First-principles data

Crystal & Symmetry & Case & Method & Remark & Result & expt. \\
\hline
ferroelectric LiNbO3 & R3c & at 3 GPa & PBEsol & doubtful & mean electron effective mass 1.06 m_e & - \\
LuBiAl$_2$O$_6$ & R3, rhombohedral & (0001) biaxial strain, ε = +1.2% & PBE & - & strain normal to the (0001) plane -0.673 % & - \\
BaCaCu$_2$O$_4$ & Amm2, orthorhombic & with the lattice vectors of BaSrCu$_2$O$_4$ & PBE & - & density of states within about 0.2 eV of the Fermi level 0.193 states/eV per atom & - \\
Ga$_3$P$_2$As & Imm2, orthorhombic & - & PET-OMat-S (machine-learned potential) & - & formation energy -0.4 eV/atom & - \\
SnSi$_5$ & P3m1, trigonal & with the lattice vectors of GeSi$_5$ & PET-MAD-S 1.6 (machine-learned potential) & - & elastic constant C44 38.79 GPa & - \\
potassium & Fm-3m, cubic & - & PBE & - & volume 63 Å³/atom & K (Im-3m): volume = 71.77 Å³/atom (66 K, diffraction) \\
ilmenite nickel titanate & R-3, rhombohedral & - & PBE+U & - & lattice constant a 5.075 Å; lattice constant c 13.96 Å & a = 5.03, c = 13.784 Å (295 K, powder X-ray diffraction) \\
InGa$_3$Se$_3$S & P3m1, trigonal & (0001) biaxial strain, ε = +0.75% & PET-OMAD-S+D3(BJ) (machine-learned potential) & - & volume 23 Å³/atom & - \\